First-principles data

* wurtzite MgO (space group P63mc), +1.5% biaxial strain in the (11-20) plane: rigid-ion Morse (force field) volume per atom 12 Å^3/atom [measured: unstrained MgO (Fm-3m): volume 9.35 Å³/atom (300 K, diffraction)]
* TaNi3GeSi3 (space group Pm), +0.75% biaxial strain in the (001) plane: DFT-PBE volume per atom 14 Å^3/atom
* In2AlSb3 (space group I-4m2): DFT-r2SCAN volume per atom 33 Å^3/atom
* ZnLaScO4 (space group No. 107): DFT-r2SCAN volume per atom 13 Å^3/atom